DFT results

PET-MAD-S 1.6 (machine-learned potential) gives tetragonal ordered Sn0.5Ge0.25Si0.25 (No. 115) (+1% uniaxial strain along [001]) a volume of 28.2 Å³/atom.

PBEsol predicts that Ta2WCN2 (P3m1) has a resistivity times mean free path, ρλ (in the basal plane) of 52.48 10⁻¹⁶ Ω m², a Poisson's ratio (Hill average) of 0.219, a longitudinal speed of sound in a polycrystal of 6.825 km/s, a transverse speed of sound in a polycrystal of 4.093 km/s and an elastic Debye temperature of 614.7 K.

PBEsol predicts that hexagonal SnAuCd (No. 194) has a volume of 21.4 Å³/atom.

LDA gives orthorhombic ordered Si0.5Ge0.25Sn0.25 (No. 25) a volume of 23.4 Å³/atom.

PBEsol gives TaNbC2 (P4/mmm) a density of states within about 0.2 eV of the Fermi level of 0.335 states/eV per atom, a mean Fermi velocity of 8.669 10⁵ m/s, a shear modulus (Hill average) of 242.8 GPa, a Young's modulus (Hill average) of 586.2 GPa, an elastic constant C11 of 637.9 GPa and an elastic constant C12 of 249.0 GPa.

PBEsol gives rhombohedral ordered Mg0.5Cd0.5S (No. 160) a bulk modulus of 60 GPa.

PBE gives TiAl (Pnma) a volume of 16.3 Å³/atom.

PBEsol gives hexagonal Al2AgTi (No. 187) a phonon-limited resistivity at 300 K of 23.3 μΩ cm.

PBEsol gives Al3P2As (I-4m2) a hole mass (harmonic mean over directions) of 0.306 m_e, a shear modulus (Hill average) of 43.58 GPa, a Young's modulus (Hill average) of 111.0 GPa, an elastic constant C11 of 149.0 GPa and an elastic constant C12 of 34.83 GPa.

r²SCAN gives trigonal TaNb2C3 (No. 164) an energy of formation of -0.71 eV/atom.

PBE gives trigonal MoWTa (No. 156) a density of states within about 0.2 eV of the Fermi level of 0.461 states/eV per atom and a mean Fermi velocity of 7.508 10⁵ m/s.

r²SCAN predicts that cubic Rh3Nb (No. 221) has a bulk modulus of 274 GPa.

PET-OMAD-S (machine-learned potential) gives trigonal TaHf2C3 (No. 164) an energy of formation of -0.95 eV/atom.

r²SCAN predicts that wurtzite BN (at 5 GPa) has a volume of 5.8 Å³/atom. When BN (F-43m) at ambient pressure is measured, the volume is 5.91 Å³/atom (diffraction).

PET-OMAD-S (machine-learned potential) gives 2H delafossite YCuO2 a volume of 15.0 Å³/atom.

PBEsol gives hexagonal Al3Ir (No. 194) (-1.5% biaxial strain in the (0001) plane) a calculated band gap of 0.00 eV.

PET-MAD-S 1.6 (machine-learned potential) gives L12 ScPt3 (Pm-3m) a lowest optical phonon at the zone centre (negative if imaginary) of 116.4 cm⁻¹.

AM05 predicts that Pt has an elastic Debye temperature of 244.1 K. Measurements on it find a Debye temperature of 240 K (low-temperature value).

PBE+D3(BJ) predicts that beta-PbO2 (remark: doubtful: the gap is so narrow that the bands may be crossed or inverted) has a calculated smallest direct gap of 0.093 eV.

r²SCAN gives A15 Mo3Ge a density of states within about 0.4 eV of the Fermi level of 0.484 states/eV per atom.

PBEsol gives B2 CsCl a shear modulus (Hill average) of 10.94 GPa, a Young's modulus (Hill average) of 27.45 GPa, an elastic constant C11 of 37.66 GPa, an elastic constant C12 of 9.15 GPa and an elastic constant C44 of 9.15 GPa. When it is measured, the shear modulus is 10.14 GPa (CsCl type, 286 K, Hill average from single-crystal constants, ultrasonic pulse), the Young's modulus is 25.17 GPa (CsCl structure, polycrystal, 298 K, Voigt-Reuss-Hill average of single-crystal constants, from single-crystal elastic constants), the C11 is 36.83 GPa (single crystal, 286 K), the C12 is 8.82 GPa (CsCl type, single crystal, 298 K) and the C44 is 8.08 GPa (single crystal, 300 K).

PET-OMAD-S+D3(BJ) (machine-learned potential) gives tetragonal Al2GaInN4 (No. 121) a mean lattice thermal conductivity at 300 K of 74.80 W/(m K), a lattice thermal conductivity across the c axis at 300 K of 85.42 W/(m K), a lattice thermal conductivity along the c axis at 300 K of 53.58 W/(m K) and a mean lattice thermal conductivity at 300 K with a single isotope of each element of 76.19 W/(m K).

HSE06@PBE gives delafossite AgInO2 (R-3m) (+3% biaxial strain in the (0001) plane) a calculated smallest direct gap of 2.528 eV. In experiments on unstrained AgInO2 (3-layer polytype, R-3m), the smallest direct gap is 3.0 eV (powder, diffuse reflectance).

HSE06@PBE gives MoSi2-type Al2Os (+1% biaxial strain in the (110) plane, other dimensions held) a calculated band gap of 0.92 eV.